When tetragonal Hg2B (space group P42/mnm) is calculated with PBE+D3(BJ) (remark: doubtful: it includes the strain energy of another functional's geometry), the enthalpy of formation is 0.79 eV per atom.
We ran BLYP on rock-salt TiN (space group Fm-3m) and found that its enthalpy of formation is -1.68 eV per atom. Measurements on TiN (Fm-3m) find a formation enthalpy of -338 kJ/mol, or -1.752 eV/atom (fcc).
We ran DFT-PBEsol on fluorite-type SrCl2 (space group Fm-3m) (+2% biaxial strain in the (001) plane) and found that its static k value is 8.5. As measured, unstrained SrCl2 (Fm-3m) has a static permittivity of 9.19 (298 K).
We ran PW91 on HfZr2TiSi8 (space group Amm2) and found that its density of states within about 0.4 eV of the Fermi energy is 0.257 states/eV per atom.
We ran DFT-HSE06 on monoclinic Ge3SiO8 (space group C2/m) (uniaxial strain ε = -2.4% along [100]) and found that its calculated bandgap is 4.43 eV.
When orthorhombic B4NPAs2 (space group Pmm2) (under 3 GPa pressure) is calculated with r2SCAN+D4, the calculated bandgap is 0.00 eV.
We ran MACE-MPA-0 (machine-learned potential) on tetragonal LaScAl2O6 (space group P4/mmm) and found that its c44 is 97.94 GPa.
When tetragonal LaYCu2Sb4 (space group P4mm) (-2.4% biaxial strain parallel to (110)) is calculated with DFT-PBEsol, the V/N is 22.2 A^3/atom.
When rhombohedral Zn2SnSiO6 (space group R3) is calculated with DFT-PBEsol, the density is 6.105 g cm⁻³, the mean NN distance is 1.878 Å, the a-axis length is 5.073 Å, the unit-cell parameter c is 13.68 Å and the mean bond length between the Sn site and its 6 nearest neighbours is 2.062 Å.
When orthorhombic TiTaNbRu3 (space group Pmm2) (-2.25% biaxial strain parallel to (001)) is calculated with DFT-r2SCAN, the V/N is 15.0 A^3/atom.
When triclinic KNaGa2O4 (space group P-1) is calculated with WC, the V/N is 11.5 A^3/atom.
When double perovskite Ba2ZnMoO6 is calculated with SevenNet-0 (machine-learned potential), the lowest zone-center optical phonon frequency (negative if imaginary) is 103.4 cm^-1.
We ran DFT-PBEsol on Mg2CdZnTe4 (space group P3m1) (P3m1 order with 30% unlike pairs) and found that its enthalpy of formation is -0.59 eV per atom.
We ran DFT-PBEsol on ZrTi3Si4 (space group Pm) (+1.2% biaxial strain in the (001) plane) and found that its longest center-to-vertex distance in the Ti coordination polyhedron is 2.824 Å and its relative change in the (001) interplanar spacing is -1.013 %.
We ran rigid-ion Morse (force field) on tetragonal GeSiO4 (space group P-421m) (+1.2% biaxial strain parallel to (001)) and found that its strain energy is 3.455 meV/atom and its average in-plane stress (σxx + σyy)/2 (tensile > 0) is 5.054 GPa.
We ran PET-OMAD-S (machine-learned potential) on sinoite (disilicon dinitride oxide) (+2.4% biaxial strain parallel to (010)) and found that its strain energy is 13.79 meV/atom and its average in-plane stress (σxx + σyy)/2 (tensile > 0) is 7.690 GPa.
We ran PET-OMat-S+D3(BJ) (machine-learned potential) on trigonal SnPt2S3Se3 (space group P3m1) (remark: doubtful: it relaxed to a cell whose proportions differ from the given one's by over 8%) and found that its bulk elastic modulus is 56 GPa.
When rock-salt calcium selenide (space group Fm-3m) (uniaxial strain ε = +1.5% along [110]) is calculated with DFT-PBE, the calculated bandgap is 2.06 eV. When unstrained CaSe (Fm-3m) is measured, the band gap is 3.85 eV.
We ran DFT-PBEsol on orthorhombic SnGeO4 (space group Pnc2) (+3% biaxial strain in (001), no Poisson relaxation) and found that its conduction-band effective mass is 0.13 mₑ.
We ran PET-OMat-S (machine-learned potential) on hexagonal EuAg5 (space group P6/mmm) (-0.5% biaxial strain parallel to (0001)) and found that its strain energy is 0.321 meV/atom and its average in-plane stress (σxx + σyy)/2 (tensile > 0) is -0.470 GPa.
When orthorhombic ScGe2TaO6 (space group Amm2) is calculated with DFT-PBEsol, the V/N is 13.2 A^3/atom.
We ran DFT-r2SCAN on tetragonal WMoO6 (space group P4/mmm) and found that its calculated bandgap is 0.19 eV.
When matlockite-type PbFI is calculated with DFT-PBE (remark: doubtful), the orientationally averaged effective hole mass (harmonic average) is 0.827 mₑ.
When a 2D form of aluminum iodide (isotropic in-plane strain of +2%) is calculated with DFT-PBE, the electron affinity is 3.87 eV.
We ran MACE-MPA-0 (machine-learned potential) on monoclinic CoIr2NiSi4 (space group Pm) and found that its lowest zone-center optical phonon frequency (negative if imaginary) is 95.25 cm^-1.
We ran PET-OMat-S (machine-learned potential) on monoclinic GeSi2 (space group Cm) (+0.75% biaxial strain parallel to (001)) and found that its strain energy is 1.070 meV/atom and its average in-plane stress (σxx + σyy)/2 (tensile > 0) is 1.083 GPa.
When rhombohedral Ga2TeSe (space group R3m) (-2.25% biaxial strain parallel to (0001)) is calculated with PBE+D3(BJ), the strain energy is 8.779 meV/atom and the average in-plane stress (σxx + σyy)/2 (tensile > 0) is -2.292 GPa.
When AgBaF3 (space group Pm-3m) is calculated with DFT-PBEsol, the density is 5.548 g cm⁻³, the mean NN distance is 2.430 Å, the a-axis length is 4.489 Å and the mean bond length between the Ag site and its 6 nearest neighbours is 2.244 Å.
When monoclinic IrPdNi2Si4 (space group Pm) is calculated with SCAN (remark: doubtful: it includes the strain energy of another functional's geometry), the enthalpy of formation is -0.59 eV per atom.
When tetragonal Sr2RuTaO6 (space group P4/mmm) (+0.8% biaxial strain parallel to (001)) is calculated with DFT-PBEsol, the V/N is 12.7 A^3/atom.
We ran rVV10 on hexagonal gallium nitride (space group P63/mmc) (under 1.5 GPa pressure) and found that its V/N is 15.2 A^3/atom. As measured, GaN (P63mc) at ambient pressure has a volume of 11.52 Å³/atom (diffraction).
We ran DFT-r2SCAN on Ge5Si3 (space group Pm) and found that its V/N is 21.7 A^3/atom.